First-principles data

compound  symmetry  case  theory  result  experimental value
F$_{4}$La$_{2}$S$_{2}$Sr  I4/mmm, tetragonal  -1% biaxial strain parallel to (001)  AM05  computed smallest direct gap 1.649 eV  -
Ga$_{2}$HgSeTe$_{3}$  P1, triclinic  -  HSE06  computed smallest direct gap 1.499 eV  -
Se$_{4}$SiTl$_{2}$Zn  I$\bar{4}$2m, tetragonal  -  DD-RSH-CAM+SOC  computed smallest direct gap 1.101 eV  -
BiK$_{3}$O$_{9}$Ta$_{2}$  P$\bar{3}$m1, trigonal  -  SCAN+rVV10  computed smallest direct gap 2.151 eV  -
InGa7Se6S2  P3m1  +1% uniaxial strain along [11-20]  LDA  computed smallest direct gap 0.624 eV  -
AgF$_{3}$Rb$_{2}$  Immm, orthorhombic  -  HSE06  computed smallest direct gap 4.104 eV  -
AsRuTe  P2$_{1}$/c, monoclinic  -  LDA  computed smallest direct gap 1.256 eV  -
AuCoS$_{2}$  P6$_{3}$/mmc, hexagonal  -  PBEsol  computed smallest direct gap 0.712 eV  -
HgK$_{2}$Se$_{4}$Si  I$\bar{4}$2m, tetragonal  under uniaxial strain of +2.4% in the [001] direction, other dimensions fixed  HSE06  computed smallest direct gap 2.668 eV  -
zinc telluride (ZnTe)  -  at a pressure of 6 GPa  HSE06  computed smallest direct gap 2.760 eV  ZnTe (cubic, F-43m) at ambient pressure: band gap 2.26 eV (300 K)
2H-tin disulfide  -  +1.6% equibiaxial strain in (10$\bar{1}$0), other strain components zero  r2SCANh  computed smallest direct gap 2.795 eV  unstrained SnS2 (CdI2 type (C6), P-3m1): smallest direct gap 2.88 eV (direct transition, optical absorption)
Bi$_{3}$O$_{2}$S$_{3}$  I4/mmm, tetragonal  -  TASK  computed smallest direct gap 0.966 eV  -
AgF$_{6}$GaSn  P3, trigonal  -  HSE06  computed smallest direct gap 5.226 eV  -
InLi$_{2}$Se$_{4}$Y  P2/m, monoclinic  -  DD-PBE0  computed smallest direct gap 1.660 eV  -
lithium orthoniobate (Li$_{3}$NbO$_{4}$)  I4/mmm, tetragonal  +1.5% biaxial strain parallel to (110)  HSE06  computed smallest direct gap 2.730 eV; energy relative to the unstrained cell 2.918 meV/atom; mean in-plane stress, positive in tension 3.424 GPa  -
NiAs-type barium oxide  -  +2% equibiaxial strain in (10$\bar{1}$0), other strain components zero  PBEsol  computed smallest direct gap 2.466 eV  unstrained BaO (NaCl type, Fm-3m): smallest direct gap 3.98 eV (single crystal, 2 K, direct gap at X point)
GeSi$_{9}$  Imm2, orthorhombic  using the SnSi$_{9}$ cell parameters  evGW@r2SCAN  computed smallest direct gap 1.449 eV  -
strontium hexafluorosilicate (SrSiF$_{6}$)  Fm$\bar{3}$m, cubic  using the SrTiF$_{6}$ cell parameters  HSE06  computed smallest direct gap 8.689 eV  -
InN$_{6}$Sc$_{4}$Y  P3m1, trigonal  -  HSE06  computed smallest direct gap 2.225 eV  -
magnesium germanium nitride (MgGeN$_{2}$)  I$\bar{4}$2d, tetragonal  -3.6% equibiaxial strain in (110), other strain components zero  HSE06  computed smallest direct gap 4.508 eV  MgGeN2 (Pna21): band gap 4.28 eV (film, optical transmittance)
Br$_{3}$CdCl$_{3}$RbSb  P1, triclinic  -0.8% uniaxial strain parallel to [100]  HSE06  computed smallest direct gap 3.970 eV  -
HgZnSSe  P3m1  +3% biaxial strain in the (0001) plane  HSE06  computed smallest direct gap 0.867 eV  -
full-Heusler AuBa$_{2}$Sb  -  -  r²SCAN  computed smallest direct gap 1.248 eV  -
SrMg2Bi2  I4/mmm  +1% biaxial strain in the (001) plane  MN12-SX  computed smallest direct gap 0.820 eV  -